We ran HSE06 on monoclinic Mg6Te5Se (C2/m) (-3.6% [010] uniaxial strain) and found that its lattice constant a is 7.225 Å, its lattice constant b is 11.97 Å, its lattice constant c is 7.218 Å, its density is 4.865 g/cm³, its mean distance to the nearest neighbour is 2.828 Å and its shortest distance from Mg to its first shell of neighbours is 2.768 Å.
In the lab, unstrained C4H10N2O2 (Pnma) shows a volume of 10.03 Å³/atom (293 K, diffraction). We ran r²SCAN+D4 on C4H10N2O2 (Pnma) (+0.8% biaxial strain in the (100) plane) and found that its volume is 9.4 Å³/atom.
We ran r2SCAN on tetragonal RhNi6Au (P4/mmm) and found that its net moment is 0.69 μB/atom.
When trigonal ordered Sn0.5Ge0.4375Si0.0625 (P3m1) (+1.5% (11-20) biaxial strain) is calculated with r²SCAN+D3(BJ), the density of states within about 0.4 eV of the Fermi level is 0.122 states/eV per atom.
When rhombohedral SrHfS3 (R-3) is calculated with r2SCAN, the volume is 25.3 Å³/atom.
When SrCaY4O8 (F-43m) is calculated with LDA, the hole mass (harmonic mean over directions) is 1.505 m_e.
When 2H-TaS2 is calculated with rev-vdW-DF2, the density of states within about 0.2 eV of the Fermi level is 0.797 states/eV per atom and the energy relative to the P-6m2 structure is 3.58 meV/atom.
When tetragonal ordered Tl2Se2.5Te0.5 (I4/m) is calculated with PBEsol, the volume is 26.8 Å³/atom.
We ran r²SCAN+D3(BJ) on orthorhombic SbN2F5 (Immm) (remark: doubtful: two programs disagree under rev-vdW-DF2) and found that its volume is 16.1 Å³/atom.
When tetragonal TaNi4Al3 (P4/mmm) is calculated with r2SCAN, the bulk modulus is 189 GPa.
When an isolated sheet of ordered SnSe0.75Te0.25 (both in-plane lattice constants changed by +2.25%) is calculated with GLLB-SC, the hole mass (harmonic mean over directions) is 0.315 m_e.
When Ba2Au5Sb2As (P-4m2) is calculated with r2SCAN, the energy of formation is -0.56 eV/atom.
When tetragonal Ca3Sc2O6 (I4/mmm) is calculated with PBEsol (remark: without LO-TO splitting), the top optical phonon is 713 cm-1.
In the lab, Ag2Te (α, monoclinic, P21/c) shows a Debye temperature of 150 K (80 K). When orthorhombic Ag2Te (Cmcm) is calculated with LDA (remark: doubtful: it relaxed to a cell whose proportions differ from the given one's by over 8%), the shear modulus (Hill average) is 13.63 GPa, the Young's modulus (Hill average) is 36.94 GPa, the Poisson's ratio (Hill average) is 0.355, the longitudinal speed of sound in a polycrystal is 2.744 km/s, the transverse speed of sound in a polycrystal is 1.300 km/s and the elastic Debye temperature is 151.9 K.
When tetragonal Au2In4Sn (I4mm) is calculated with TASK, the density of states within about 0.2 eV of the Fermi level is 0.396 states/eV per atom.
When monoclinic C2H4N2S2 (P21/c) (at a pressure of 2 GPa) is calculated with vdW-DF2, the volume is 11.7 Å³/atom.
We ran HSE06+BSE on C2H10BN (P21/c) and found that its binding energy of the lowest direct exciton is 1.726 eV, its energy of the lowest bright exciton is 6.078 eV and its refractive index at 589 nm with excitons is 1.637.
We ran SevenNet-l3i5 (machine-learned potential) on orthorhombic Ir6Al5Si (Cmmm) and found that its energy of formation is -0.87 eV/atom.
As measured, unstrained TiRh (phase not stated) has a band gap of 0 eV (a metal, no gap). We ran r2SCAN on TiRh (P4/mmm) (+4.5% shear strain between [100] and [001]) and found that its computed band gap is 0.00 eV.
When tetragonal WPt4Ag3 (I4/mmm) is calculated with EAM (force field), the volume is 15.8 Å³/atom.
Measurements on RuMo3 (A15, Pm-3n) find a band gap of 0 eV (a metal, no gap). When RuMo3 (P21/m) is calculated with rev-vdW-DF2, the computed band gap is 0.00 eV.
We ran PBEsol on tetragonal EuCuSF (P4/nmm) (+2% [001] uniaxial strain) and found that its largest spin moment on one atom is 6.615 μB, its energy relative to the unstrained cell is 1.359 meV/atom and its uniaxial stress, positive in tension is 1.577 GPa.
We ran HSE12 on cubic Cu7Ag (Fm-3m) and found that its density of states within about 0.2 eV of the Fermi level is 0.229 states/eV per atom.
When CuBS2 (P21) (+1.5% uniaxial strain along [001]) is calculated with HSE06, the longest distance from Cu to its first shell of neighbours is 2.849 Å and the mean transverse strain is -0.492 %.